DFT results

KBe2BO3F2 [R32], neutral native O interstitial, 36-atom supercell | HSE06 | computed widest gap in the density of states around EF: 6.571 eV | computed energy of the lowest unoccupied state relative to the highest occupied state: 6.571 eV; vs measured: undoped KBe2BO3F2 (R32): optical gap = 8.43 eV (UV absorption edge)
Ti3WSi8 [C2] | PBE | electronic DOS in a window of about ±0.4 eV centered on the Fermi energy: 0.408 states/eV per atom